Calculated properties

| crystal | space group | case | theory | remark | result | experiment |
|---|---|---|---|---|---|---|
| gallium arsenide | - | uniaxial strain ε = -1.5% along [111] | PET-OMAD-S (machine-learned potential) | - | lowest optical phonon at the zone centre (negative if imaginary) 257.1 cm⁻¹ | - |
| niobium nitride | P63mc | - | r²SCAN | - | volume 13 Å³/atom | NbN (Fm-3m): volume 10.50 Å³/atom (diffraction) |
| Hg1 Pb1 S1 Se1 | R3m | - | WC | - | computed band gap 0.4 eV | - |
| Co2 Ni1 Ru1 Si8 | R3m | - | PET-OMat-S (machine-learned potential) | - | formation energy -0.4 eV/atom | - |
| GeBi2Te4 | - | sheet, -1% biaxial strain in its plane | vdW-DF-cx | doubtful | ionization energy 5.2 eV | - |
| C1 Si1 Ta1 V1 | R3m | (0001) in-plane biaxial strain of +2.4%, no out-of-plane cell relaxation | GGA-PBE | - | density of states within about 0.2 eV of the Fermi level 0.889 states/eV per atom; mean Fermi velocity 3.508 10⁵ m/s; energy relative to the unstrained cell 16.91 meV/atom; mean in-plane stress, positive in tension 8.707 GPa | - |
| B2 C2 Cu1 In1 | P-3m1 | - | GGA-PBEsol | - | volume 10 Å³/atom | - |
| wurtzite ZnS | P63mc | - | GGA-PBEsol | - | static dielectric constant 9 | ZnS (zincblende, F-43m): static permittivity 7.9 (at 400 MHz) |
| Cd1 Hg1 Te2 | P-6m2 | - | RPBE | doubtful | density of states within about 0.2 eV of the Fermi level 0.188 states/eV per atom | - |
| Al3 As1 P2 | P-3m1 | - | rSCAN | - | density of states within about 0.2 eV of the Fermi level 0.254 states/eV per atom | - |
| lonsdaleite germanium | - | - | GFN1-xTB (tight binding) | - | volume 24 Å³/atom | Ge (Fd-3m): volume 22.63 Å³/atom (diffraction) |
| Mo5 N6 Zr1 | C2/m | (010) in-plane biaxial strain of +1% | GGA-PBEsol | - | volume 10 Å³/atom | - |
| Ni2 Pd1 | P63/mmc | under an applied pressure of 7.5 GPa | LDA | - | net magnetic moment 0.4 μB/atom | - |
| Nb1 O4 V1 | I-4m2 | collinear AFM, moments changing sign from one (101) plane to the next | GGA-PBEsol | - | volume 12 Å³/atom | - |
| Bi2 Cl1 O4 Y1 | P4/mmm | uniaxial strain ε = +1.5% along [001] | GGA-PBE | without LO-TO splitting | highest zone-center phonon frequency 518 cm-1 | - |
| hcp Fe | P63/mmc | +0.5% biaxial strain in the (0001) plane | GGA-PBEsol | - | strain normal to the (0001) plane -0.260 % | - |